Calculations on beta-Fe2PO5 (space group I41/amd) (-0.8% uniaxial deformation along [001]) with DFT-r2SCAN yield a volume of 11 Å^3/atom. Measurements on unstrained Fe2PO5 (I41/amd) find a volume of 11.08 Å³/atom (293 K, diffraction).

Calculations on trigonal AlScN2 (space group P3m1) (under uniaxial strain of +3.6% in the [11-20] direction, other dimensions fixed) with GW (G0W0@PBE) yield a computed minimum direct band gap of 4.056 eV.

With MACE-MPA-0 (machine-learned potential), we obtain for orthorhombic Ga3Au3Hf2 (space group Amm2) (under uniaxial strain of -2.4% in the [001] direction, other dimensions fixed) an energy relative to the unstrained structure of 4.445 meV/atom and a σ (uniaxial, tension positive) of -3.638 GPa.

Calculations on rhombohedral Y4LaN5 (space group R-3m) with PET-MAD-S 1.6 (machine-learned potential) yield a B0 of 145 GPa.

Calculations on tetragonal CrTiCa2O6 (space group P4/mmm) with HSE03 yield a highest spin moment of any atom of 1.724 μB.

With PET-OMat-S (machine-learned potential), we obtain for Ta2Nb2WP5 (space group R-3m) (remark: without LO-TO splitting) a highest optical phonon frequency at Γ of 375 cm⁻¹.

Calculations on rhombohedral CuFe2CrTi4 (space group R3m) with DFT-PBE yield a D_calc of 6.441 g/cc, a ⟨dNN⟩ of 2.536 Å, a unit-cell parameter a of 4.252 Å, a length of lattice vector c of 20.68 Å and an average distance from the Cu site to its 14 nearest neighbors of 2.786 Å.

Calculations on orthorhombic Sn2ScSrSi2 (space group Amm2) (biaxially strained by -1.5% in the (001) plane) with DFT-PBEsol yield a largest Sn–ligand distance in the first coordination shell of 3.622 Å and a lattice strain Δd/d0 of the (001) planes of 1.372 %.

Calculations on trigonal NiCoTiSi6 (space group P3m1) (+2% uniaxial deformation along [1-100]) with DFT-r2SCAN (remark: doubtful: the average over energy may be far from the value at the Fermi level itself, and can even change the other way) yield an average DOS within approximately ±0.2 eV of the Fermi level of 0.229 states/eV per atom.

With DFT (LDA), we obtain for WMoC2O2 (space group Cm) (remark: doubtful: it includes the strain energy of another functional's geometry) a formation energy per atom of -0.4 eV/atom.

With WC, we obtain for SnSi2O6 (space group C2) (+1.5% biaxial strain in the (001) plane, other dimensions held) a computed minimum direct band gap of 3.517 eV.

Calculations on monoclinic Si2GeO6 (space group C2) (biaxially strained by -1.6% in the (010) plane) with DFT-r2SCAN yield a computed VBM–CBM gap of 5.3 eV.